Simulation summary

B20 MnSi | rev-vdW-DF2 | net spin moment: 0.46 μ_B/atom [lab value: saturation moment per atom = 0.2 μB (cubic B20, single crystal, SQUID magnetometry)]
TiWHf2O8 [#6], -0.8% biaxial strain in the (001) plane | PBEsol | a-axis lattice constant: 4.732 Å | cell length b: 3.047 Å | cell parameter along the c axis: 9.610 Å | calculated density: 8.588 g/cm^3 | average nearest-neighbor distance: 1.990 Å | shortest W–X distance (X in the first shell): 1.906 Å
β-CuCl | PBE | average volume per atom: 20.1 Å^3/atom [lab value: volume = 21.25 Å³/atom (diffraction)]
Heusler MnNi2Sb [Fm-3m] | PBE+D2 | net spin moment: 1.00 μ_B/atom [lab value: saturation moment per atom = 0.88 μB (L2_1)]
Pb3C2Ge [#4] | PET-MAD-S 1.6 (machine-learned potential) | shear modulus (VRH average): 33.57 GPa | E_VRH: 85.72 GPa | Poisson's ratio ν_H in the Hill approximation: 0.277 | longitudinal acoustic velocity (polycrystalline average): 3.526 km/s | shear sound speed (polycrystalline): 1.959 km/s | Debye temperature (elastic): 229.3 K
CdZnSn2O6 [R3] | PBE | computed electronic band gap: 1.31 eV
BiSbSe3, 2D sheet | PBE | harmonic mean of the directional hole effective masses: 0.508 m₀
wurtzite GaN [P63mc], -0.75% biaxial strain in the (0001) plane | vdW-DF2 | energy relative to the unstrained structure: 1.622 meV/atom | average in-plane stress (tensile positive): -2.824 GPa
4H-SiC, -3.6% biaxial strain in the (0001) plane, other dimensions held | r²SCAN | computed direct gap E_g,dir: 3.663 eV [lab value: unstrained SiC (3C, F-43m): smallest direct gap = 6.0 eV (298 K)]
CoIrSi2 [#31] | r²SCAN | average volume per atom: 12.8 Å^3/atom
Be3CdSSe3 [#160] | PBEsol | low-frequency dielectric constant: 9.0
Pt2MnGa [Fm-3m] | PBE | density of states N(E) averaged over approximately E_F ± 0.2 eV: 0.517 states/eV per atom | mean Fermi velocity ⟨v_F⟩: 6.274 10⁵ m/s | spin polarisation in the vicinity of the Fermi level: -17.23 % | largest single-site spin moment (m_max): 3.751 μ_B
half-Heusler CoNbSb, +1.6% biaxial strain in the (001) plane | PET-OMAD-S (machine-learned potential) | energy relative to the unstrained structure: 6.879 meV/atom | average in-plane stress (tensile positive): 3.909 GPa
Bi2AlGa [#156] | MACE-MPA-0 (machine-learned potential) | bulk modulus B_0: 45 GPa
ZnMgSSe [#156], -0.8% uniaxial strain along [0001] | PBEsol | average Poisson strain: 0.237 %
Pt4C [#221], on the lattice of Ir4C | LDA | DOS at the Fermi level: 0.987 states/eV per atom
GeSiN2O [#4], +1.5% biaxial strain in the (100) plane | revPBE+D3(BJ)-ATM | electron effective mass: 0.43 m₀
TiTaCo2 [P4/mmm] | PET-OMat-S (machine-learned potential) | single-crystal elastic constant C44: 70.63 GPa | Poisson's ratio ν_H in the Hill approximation: 0.354 | longitudinal acoustic velocity (polycrystalline average): 5.055 km/s | shear sound speed (polycrystalline): 2.401 km/s | Debye temperature (elastic): 337.4 K
ScGaN2 [#115] | PBE | average volume per atom: 13.2 Å^3/atom
Ta2O5 [Cmmm], +0.8% uniaxial strain along [100] | r²SCAN | a-axis lattice constant: 3.876 Å | cell length b: 13.00 Å | cell parameter along the c axis: 3.863 Å | calculated density: 7.538 g/cm^3 | average nearest-neighbor distance: 1.939 Å | shortest O–X distance (X in the first shell): 1.903 Å [lab value: unstrained Ta2O5 (α, orthorhombic (low)): density = 8.3 g/cm³]
diamond cubic Sn | PBE | Poisson's ratio ν_H in the Hill approximation: 0.261 | empirical Vickers hardness estimate: 3.106 GPa | longitudinal acoustic velocity (polycrystalline average): 3.448 km/s | shear sound speed (polycrystalline): 1.961 km/s | Debye temperature (elastic): 195.0 K [lab value: Debye temperature = 210 K (gray, calorimetric, low-temperature limit); Sn (I41/amd): transverse speed of sound = 1.67 km/s (298 K); Sn (beta (white tin), I41/amd): Poisson's ratio = 0.33; Sn (body-centred tetragonal, I41/amd): Knoop hardness = 7 kgf/mm²; Sn (white, I41/amd): longitudinal speed of sound = 3.3 km/s (298 K)]
WTiO5 [#31] | PBE | computed electronic band gap: 1.23 eV
marcasite-type NiSb2 | r²SCAN | longest Sb–neighbour distance in the first coordination sphere: 2.886 Å
Ga2PCl [#187] | GLLB-SC | computed direct gap E_g,dir: 2.067 eV
PtCo3Fe4 [#123] | PBE | a-axis lattice constant: 5.819 Å | cell parameter along the c axis: 2.880 Å | calculated density: 10.14 g/cm^3 | average nearest-neighbor distance: 2.467 Å | shortest Pt–X distance (X in the first shell): 2.602 Å | longest Pt–neighbour distance in the first coordination sphere: 2.909 Å
Tl2ClI, 2D sheet, +1.5% biaxial strain in its plane | rSCAN (remark: doubtful) | E_vac − E_VBM: 5.33 eV
Si4C3Ge [#156] | SevenNet-0 (machine-learned potential) (remark: doubtful: it includes the strain energy of another functional's geometry) | formation energy: 0.02 eV per atom
WMoGe2Si2 [P4/mmm] | r²SCAN (remark: doubtful: it includes the strain energy of another functional's geometry) | formation energy: -0.18 eV per atom
Zn2NBr, 2D sheet, on the lattice of Zn2NCl | WC (remark: doubtful) | E_vac − E_VBM: 4.16 eV
marcasite-type RuTe2 [Pnnm] | PBE | average volume per atom: 24.1 Å^3/atom [lab value: volume = 22.66 Å³/atom (diffraction)]
GaFe2InO6 [#164], spins ferromagnetic | LDA | net spin moment: 0.49 μ_B/atom
Mn3HfSr4O12 [#65] | PBE+U | largest single-site spin moment (m_max): 3.270 μ_B